First-principles data

Calculations on SrB2S4 (space group No. 66) with PBEsol+D3 yield a formation energy of -1.1 eV/atom. Calculations on Ga2Si2S5O (space group No. 8) with DFT (PBEsol) (remark: without LO-TO splitting) yield a highest zone-center phonon of 782 cm-1. Calculations on Ga2Al6P6BiSb (space group Cm) with GFN1-xTB (tight binding) yield a volume of 24 Å³/atom. Calculations on Ti3Ru2Cu (space group P4/mmm) with DFT (LDA) yield a density of states within about 0.4 eV of the Fermi level of 0.700 states/eV per atom. Calculations on Br (space group No. 139) with RPA@r2SCAN yield an energy relative to the Cmce structure of 350.0 meV/atom. Calculations on C3I3N3 (space group No. 167) with rVV10 yield a formation energy of 0.1 eV/atom. Experimentally, ICN (R3m) has a formation enthalpy of 166.2 kJ/mol (298 K). With DFT (r2SCAN), we obtain for TaTi3P4 (space group C2) (at 16 GPa) a density of states within about 0.2 eV of the Fermi level of 0.805 states/eV per atom. Calculations on NbRu2Al (space group P4/mmm) (-1% biaxial strain in the (100) plane) with AM05 yield a volume of 14 Å³/atom. In the lab, unstrained NbRu2Al (Fm-3m) shows a volume of 14.43 Å³/atom (diffraction).